Computed values

- KO4I (I41/a): PBEsol average volume per atom 17 Å3/atom; vs expt.: volume = 17.49 Å³/atom (diffraction)
- LiWO3 (R-3c): SevenNet-l3i5 (machine-learned potential) lowest zone-center optical phonon frequency (negative if imaginary) -264.4 cm⁻¹
- BaHfO<sub>6</sub>SrZr (F-43m): PBE calculated smallest direct gap 3.484 eV
- HfZr2TiO8 (I-42m), +3% uniaxial strain along [100]: GW (G0W0@PBE) calculated band-gap energy 5.2 eV
- Sc2InYN4 (Cmmm): HSE06 calculated band-gap energy 1.9 eV
- α-quartz O<sub>2</sub>Si: revPBE average volume per atom 14 Å3/atom; vs expt.: volume = 12.55 Å³/atom (diffraction)
- Janus SSeSn (P3m1), +1.6% biaxial (0001) strain at constant perpendicular cell length: PBE+D3 calculated band-gap energy 0.5 eV; vs expt.: SSeSn (alloy, P-3m1): band gap = 1.59 eV (nanostructure, diffuse reflectance)
- Ni6AlGe (P4/mmm): PBE net magnetic moment μ 0.1 μ_B/atom
- ordered Sc<sub>0.5</sub>Al<sub>0.5</sub>N (R-3m): LDA average volume per atom 9 Å3/atom
- lead iodide PbI<sub>2</sub>, nanosheet, +2% equibiaxial in-plane strain: PBE+D3(BJ) calculated smallest direct gap 2.872 eV
- HfSn3O8 (Cmmm), at 1.5 GPa: SCAN calculated smallest direct gap 1.656 eV
- MgCdS2 (R3m): PBE ρ 3.412 g cm⁻³, mean distance to the closest neighbouring atom 2.489 Å, a-axis length 4.108 Å, cell parameter along the c axis 20.07 Å, average distance from the S site to its 4 nearest neighbors 2.514 Å
- Bi2Te2Se (R3m), +1.6% uniaxial strain along [1-100]: GLLB-SC calculated band-gap energy 0.8 eV; vs expt.: unstrained Bi2Te2Se (R-3m): band gap = 0.3 eV
- MnNiP (Pnma): PBE a-axis length 5.871 Å, unit cell dimension b 3.437 Å, cell parameter along the c axis 6.764 Å, ρ 7.037 g cm⁻³, mean distance to the closest neighbouring atom 2.241 Å
- lutetium aluminum oxide LuAlO<sub>3</sub> (R3c): SevenNet-0+D3(BJ) (machine-learned potential) lowest zone-center optical phonon frequency (negative if imaginary) 107.4 cm⁻¹
- hafnium nitride HfN (P6<sub>3</sub>mc): PET-OMAD-S (machine-learned potential) average volume per atom 14 Å3/atom; vs expt.: HfN (Fm-3m): volume = 11.53 Å³/atom (diffraction)